Simulation summary

| Compound | Space group | Case | observed | Functional | Remark | Atomic volume [Å³/atom] |
|---|---|---|---|---|---|---|
| ordered Ta1.5Nb1.5Ru | I4mm, tetragonal | - | - | PET-OMAD-S (machine-learned potential) | - | 16.5 |
| Y2S2Te | Immm | - | - | LDA | - | 28.1 |
| MnP-type NiSi | - | - | volume 12.09 Å³/atom (diffraction) | BEEF-vdW | - | 12.3 |
| Y3Cu2Ag | P4/mmm | - | - | PBEsol | - | 21.0 |
| AlB2N3 | Cm | at 10 GPa | - | r2SCAN+rVV10 | - | 8.2 |
| Ca2 Sr1 Zn2 | Cmmm, orthorhombic | - | - | r2SCAN | - | 31.8 |
| Se8 Si2 Ta1 Y1 | I-4m2, tetragonal | - | - | MS0 | - | 25.2 |
| Al3 Hf2 Mn1 Ti1 | P6mm, hexagonal | - | - | mBEEF | doubtful | 17.1 |
| Ca1 Ge2 Mg1 Pt1 | I-4m2, tetragonal | - | - | PET-OMat-S (machine-learned potential) | - | 19.9 |
| As1 Rh1 Se1 | P2_13, cubic | - | - | TM | - | 17.5 |
| BaPt2As | I-42d | -2% uniaxial strain along [110] | - | PET-OMat-S (machine-learned potential) | - | 28.5 |
| ordered Mo0.5W0.5S2 | P-6m2, hexagonal | - | - | PET-OMAD-S+D3(BJ) (machine-learned potential) | - | 16.4 |
| Cu1 In4 Ni1 | P4/mmm, tetragonal | at 1.5 GPa | - | PET-MAD-S 1.6 (machine-learned potential) | - | 19.8 |
| ω-Nb | P6/mmm, hexagonal | - | Nb (Im-3m): volume 17.98 Å³/atom (diffraction) | PET-OMAD-S (machine-learned potential) | - | 17.9 |
| Cu2 S1 Se3 Si1 Zn1 | Cm, monoclinic | -0.8% biaxial strain in the (001) plane | - | r2SCAN+D3(BJ) | - | 19.8 |
| Br2 S1 Sr2 | R-3m, rhombohedral | - | - | vdW-DF-cx | - | 32.5 |
| K2NiF4-type Ba2ZrO4 | - | - | volume 17.16 Å³/atom (diffraction) | SevenNet-l3i5+D3(BJ) (machine-learned potential) | - | 17.2 |
| ZnCdSn2P3As | P1 | +1% biaxial strain in the (001) plane | - | PBEsol | - | 24.5 |
| ordered Cd0.6Zn0.4Se0.8Te0.2 | Imm2, orthorhombic | - | - | Stillinger-Weber (force field) | - | 26.7 |
| Ca1 In2 O4 | P2_1/m, monoclinic | - | - | r2SCAN | - | 14.1 |
| Al2 Co1 Ti1 | P4/mmm, tetragonal | - | - | EAM (force field) | - | 15.3 |
| F6 K3 Zn1 | P-1, triclinic | +1.5% biaxial strain in the (001) plane | - | PBEsol | - | 16.5 |
| Cd3 Se2 Te1 | P3m1, trigonal | - | - | HSE06 | - | 31.0 |
| Ba1 Ge1 P1 | P-6m2, hexagonal | - | - | MS2 | - | 26.9 |
| F1 Ti1 | R-3m, rhombohedral | - | - | rVV10 | - | 13.4 |
| Cu3 Ga2 Ni1 | P-3m1, trigonal | - | - | HSE06 | - | 13.0 |
| Pd3 Ti2 | C2/m, monoclinic | - | Pd3 Ti2 (Cmcm): volume 15.33 Å³/atom (diffraction) | PET-OMat-S (machine-learned potential) | - | 15.6 |
| Ir1 Lu1 Si3 | I4mm, tetragonal | - | - | optB86b-vdW+U | - | 16.8 |
| As2 Rb2 Sn1 | Ibam, orthorhombic | - | volume 36.15 Å³/atom (diffraction) | r2SCAN+rVV10 | - | 36.0 |
| InAl4Sb5 | I-4 | - | - | PBEsol | - | 30.1 |
| Ge2 Zn1 | Fm-3m, cubic | - | - | r2SCAN | - | 19.1 |
| ordered Ga0.4Al0.6P0.6As0.4 | Imm2, orthorhombic | - | - | PET-OMat-S (machine-learned potential) | - | 21.9 |